DFT results

* rock-salt HfN: r²SCAN V/N 11.6 Å³/atom; vs observed: volume 11.53 Å³/atom (diffraction)
* FeB, (001) film, around 8 Å in thickness: GGA-PBEsol net spin moment 0.80 μ_B/atom
* ordered Sr0.75Ca0.25 (P63/mmc): GGA-PBEsol crystal density 2.554 g/cm3, avg. NN distance rNN 4.069 Å, lattice parameter along the a axis 8.200 Å, lattice parameter c 6.765 Å, mean separation ⟨d⟩ between strontium and its 12 closest neighbors 4.116 Å, mean separation ⟨d⟩ between calcium and its 12 closest neighbors 4.107 Å
* Al3P2As (Cm): PBE+D3(BJ) calculated VBM–CBM gap 1.44 eV
* NbMn (10-10) (R-3m), 3.5 Å slab: PET-OMat-S (machine-learned potential) γ_surf 1.79 J/m^2
* W4Re3 (I4mm), W-site Ta (site 2 of 4), 25% Ta-doped: LAK DOS within ~0.4 eV of EF 0.648 states/eV per atom
* Ti2GeSi3 (C2), (100) surface, 8.5 Å film: GGA-PBE avg. NN distance rNN 2.555 Å, height difference between the highest and lowest nuclei in the film 6.566 Å, shortest interatomic distance 2.505 Å
* rock-salt MnO (Fm-3m), (001) surface, 8.7 Å film: GGA-PBEsol (remark: not the ground state) net spin moment 2.35 μ_B/atom